According to DFT-HSE06, triclinic Ga2HfO7Sn [P-1] has a calculated minimum direct band gap of 4.57 eV, a density of 7.17 g cm⁻³ and an E_hull (compound itself excluded from the hull) of 73 meV atom⁻¹. At the DFT-HSE06 level, orthorhombic Cs2Te2Zn [Ibam] shows a calculated minimum direct band gap of 3.10 eV. According to DFT-HSE06, tetragonal CdPbTe2 [P-42_1m] has a calculated minimum direct band gap of 0.64 eV. According to DFT-HSE06, orthorhombic Sb2Se3 [Pnma] has a calculated minimum direct band gap of 1.44 eV. As measured, it has a smallest direct gap of 1.17 eV (orthorhombic, 298 K). According to DFT-HSE06, KYMg2S4 [R-3m] has a calculated minimum direct band gap of 4.20 eV, a density of 2.58 g cm⁻³ and an E_hull (compound itself excluded from the hull) of 44 meV atom⁻¹. According to DFT-HSE06, rhombohedral BeNNa [R3m] has a calculated minimum direct band gap of 1.34 eV. At the DFT-HSE06 level, columbite-type O2Sn shows a calculated minimum direct band gap of 3.22 eV, a density of 7.07 g cm⁻³ and an E_hull (compound itself excluded from the hull) of 19 meV atom⁻¹. As measured, O2Sn (Pbcn) has a band gap of 3.74 eV (film, optical transmission). As measured, O2Sn (tetragonal, P42/mnm) has a density of 6.85 g/cm³ (298 K). At the DFT-HSE06 level, cubic GeO6Pb2Ti [Fm-3m] shows a calculated minimum direct band gap of 3.66 eV, a calculated band-gap energy (incl. SOC) of 3.35 eV, a density of 9.00 g cm⁻³ and an E_hull (compound itself excluded from the hull) of 108 meV atom⁻¹. At the r²SCAN+rVV10 level, NbOI2 [C2] shows a calculated minimum direct band gap of 1.09 eV. According to DFT-HSE06, orthorhombic CsFeS3Y [Cmcm] has a calculated minimum direct band gap of 2.04 eV. At the r²SCAN+U level, monoclinic GeO7V2 [C2/c] shows a calculated minimum direct band gap of 2.03 eV. According to DFT-HSE06, monoclinic Al3LaO6 [C2/m] has a calculated minimum direct band gap of 5.99 eV. According to DFT-HSE06, triclinic BeI12Y6 [P-1] has a calculated minimum direct band gap of 0.68 eV. At the DFT-HSE06 level, orthorhombic BeRb2SnTe4 [Fddd] shows a calculated minimum direct band gap of 1.63 eV and a calculated band-gap energy (incl. SOC) of 1.45 eV. At the DFT-HSE06 level, WO3 [Iba2] shows a calculated minimum direct band gap of 3.27 eV, a density of 5.86 g cm⁻³ and an E_hull (compound itself excluded from the hull) of 45 meV atom⁻¹. In the lab, WO3 (P21/c) shows a smallest direct gap of 3.5 eV (direct optical gap, photoelectrochemical) and a density of 7.16 g/cm³ (specific gravity). According to DFT-HSE06, tetragonal Cs2I5NaTeZr [I4] has a calculated minimum direct band gap of 2.33 eV and a calculated band-gap energy (incl. SOC) of 2.13 eV.